DFT results

Q: What does rev-vdW-DF2 give for K2CdGeS4 (I-4) (on the lattice of K2CdGeSe4)?
A: The calculated minimum direct energy gap is 1.775 eV.

Q: What does HSE06 give for Pb4CdS4Se (R3m)?
A: The calculated minimum direct energy gap is 1.000 eV.

Q: What does DD-r²SCANH give for GaAl2N3 (P4/nmm) (at 10 GPa)?
A: The calculated minimum direct energy gap is 4.737 eV.
Experimentally, GaAl2N3 (alloy, P63mc) has a band gap of 4.87 eV (film, optical transmittance and reflectance).

Q: What does HSE06 give for BaMg2PAs (P3m1)?
A: The calculated minimum direct energy gap is 2.435 eV.